DFT results

Q: What does RPBE give for a (010)-oriented surface of VNbO₅ (Cm, No. 8) (3.7 Å film)?
A: The calculated electronic band gap is 2.23 eV.

Measurements on CdO (Fm-3m) find a volume of 12.94 Å³/atom (diffraction).
Task: estimate the DFT (PBEsol) result for B1 cadmium oxide.
Answer: volume per atom 13.0 Å3/atom

Q: What does DFT-LDA give for the (100) surface of orthorhombic MgSiN2 (Pna21) (13.3 Å film)?
A: The ionization potential is 5.08 eV.

Task: estimate the PET-OMAD-S (machine-learned potential) result for a neutral C vacancy (site 1 of 5) in GeSi4C5 (P3m1) (40-atom cell, from the pure elements).
Answer: ΔEf 3.36 eV

Q: What does HSE03 give for the In_Si defect (site 3 of 3) in HfSiC₂ (P3m1, No. 156) (1 in 9)?
A: The calculated largest energy gap near the Fermi level is 1.114 eV and the calculated E_LUMO − E_HOMO is 0.000 eV.

Task: estimate the MS2 result for a (110)-oriented surface of cubic mercury telluride (F-43m, No. 216) (6.9 Å film) (remark: doubtful: it includes the strain energy of another functional's geometry).
Answer: surface energy σ 0.18 J m-2

Task: estimate the WC result for Ir3Ni2PtCu3 (P31m).
Answer: magnetic moment 0.21 μ_B/atom

Task: estimate the rSCAN result for TiTa₂C₃ (Immm, No. 71) (remark: doubtful: it includes the strain energy of another functional's geometry).
Answer: formation enthalpy -0.91 eV per atom

Q: What does optB88-vdW give for the (010) surface of Y4InN5 (Immm) (7.3 Å film) (remark: doubtful: it includes the strain energy of another functional's geometry)?
A: The surface energy σ is 1.18 J m-2.

Q: What does r²SCAN+D4 give for the N_P× defect in Al₄N₃P (P-43m, No. 215) (64-atom cell)?
A: The calculated largest energy gap near the Fermi level is 0.388 eV and the calculated E_LUMO − E_HOMO is 0.388 eV.

Q: What does DFT (PBEsol) give for the (111) surface of L12 TaCo3 (Pm-3m) (4.1 Å film)?
A: The average distance from each atom to its closest neighbor is 2.420 Å, the film thickness t from the outermost nuclear positions is 1.954 Å and the minimum atomic pair distance r_min is 2.420 Å.

When ZnTe (cubic, F-43m) is measured, the electron affinity is 3.5 eV.
Q: What does HSE06@PBE give for the (110) surface of ZnTe (F-43m) (17.5 Å film)?
A: The EA is 3.28 eV.

When Mo2Se3Te (alloy, P63/mmc) is measured, the optical gap is 1.42 eV (1 layer, photoluminescence peak).
Q: What does PBE+D3(BJ) give for a sheet of Mo2Se3Te (Cm) (2 layers)?
A: The calculated lowest direct bandgap is 0.986 eV.

Q: What does r2SCAN meta-GGA give for a (0001)-oriented surface of PbTi₃ (P6₃/mmc, No. 194) (7.1 Å film)?
A: The work function is 4.18 eV.

Task: estimate the DFT (PBE) result for a (110) thin film of cesium iodide (CsI) (about 11 Å thick, with Rb for the outermost Cs).
Answer: average distance from each atom to its closest neighbor 3.700 Å, distance between the outermost atomic planes 8.061 Å and nearest-neighbour separation between a substitutional atom and the host film 3.625 Å

Task: estimate the DFT-LDA result for a (311)-oriented surface of calcium chloride (CaCl₂) (Fm-3m, No. 225) (10.0 Å film).
Answer: surface energy σ 0.51 J m-2

Q: What does r2SCAN meta-GGA give for a 2D sheet of PtTiSe₂Te₂?
A: The lattice constant a is 3.754 Å, the unit cell dimension b is 6.291 Å, the average distance from each atom to its closest neighbor is 2.548 Å, the distance between the outermost atomic planes is 3.314 Å and the mean nearest-neighbour (NN) distance of titanium for a coordination number of 8 is 2.791 Å.

Task: estimate the DFT (PBE) result for a neutral O vacancy (site 1 of 3) in TiSi3O8 (Cmmm) (24-atom cell).
Answer: calculated largest energy gap near the Fermi level 1.125 eV and calculated E_LUMO − E_HOMO 0.827 eV

Experimentally, RuGe0.5Si0.5 (alloy, P213) has a band gap of 0.2 eV (electrical transport).
Q: What does HSEsol give for ordered RuGe₀.₅Si₀.₅ (P2₁, No. 4) (remark: doubtful: the step to a band edge, which was taken from another method's bands, may not hold here)?
A: The calculated electronic band gap is 0.64 eV.

Task: estimate the DFT (PBEsol) result for a (010)-oriented surface of ordered Mg₀.₂₅Zn₀.₇₅O (Cm, No. 8) (6.5 Å film).
Answer: surface energy σ 1.14 J m-2

Task: estimate the DFT-LDA result for the (010) surface of TaWMo2 (Cmm2) (11.4 Å film).
Answer: work function 4.50 eV

Experimentally, bulk CdS (wurtzite, P63mc) has a band gap of 2.53 eV (300 K).
Task: estimate the HSE06@PBE result for the (10-10) surface of wurtzite CdS (P63mc) (3.6 Å film).
Answer: calculated lowest direct bandgap 2.892 eV

Task: estimate the DFT-LDA result for the (110) surface of LiTiO2 (P4/mmm) (10.5 Å film).
Answer: near-Fermi-level density of states (DOS, window half-width ≈ 0.2 eV) 0.275 states/eV per atom

Q: What does DFT (PBE) give for Al substituting for Si (next to 4 Ni) in CoNiSi4 (R-3m) (4.17% Al)?
A: The lattice constant a is 3.806 Å, the cell length c is 37.51 Å, the average of the 4 shortest interatomic distances from the doping site is 2.388 Å and the ΔV_atom/V_atom is 0.466 %.

Task: estimate the DFT (PBE) result for a (10-10)-oriented surface of MoTiN₂ (P-3m1, No. 164) (4.9 Å film).
Answer: work function 4.29 eV

Task: estimate the PET-OMat-S+D3(BJ) (machine-learned potential) result for the As_P× defect in CuPt-ordered InP₀.₅As₀.₅ (28-atom cell, from the pure elements).
Answer: ΔEf 0.02 eV

Q: What does r2SCAN meta-GGA give for the V_Sr× defect (site 2 of 2) in ordered Sr₂Mg₀.₅Zn₀.₅N₂ (Cmmm, No. 65) (30-atom cell)?
A: The mean outward relaxation of the nearest neighbours around the defect is 0.213 Å and the maximum host-atom displacement Δr_max is 0.242 Å.

Task: estimate the PBE+D3(BJ) result for ZrHf₂S₂Se₄ (Cm, No. 8).
Answer: volume per atom 23.5 Å3/atom

Task: estimate the DFT (PBE) result for sudburyite (palladium antimonide) (remark: doubtful: it includes the strain energy of another functional's geometry).
Answer: formation enthalpy -0.38 eV per atom

Q: What does HSE06@PBE give for a 2D sheet of WSTe (P-3m1, No. 164) (1 layer)?
A: The calculated electronic band gap is 1.85 eV.

Q: What does DFT (PBE) give for the Cd_Zn× defect in ordered Mg₀.₂₅Cd₀.₅Zn₀.₂₅Te (I-4, No. 82) (32-atom cell)?
A: The mean outward relaxation of the nearest neighbours around the defect is 0.146 Å and the maximum host-atom displacement Δr_max is 0.148 Å.

Task: estimate the DFT (PBEsol) result for a (110)-oriented surface of GaScAlN₃ (I4mm, No. 107) (8.6 Å film).
Answer: surface energy σ 1.04 J m-2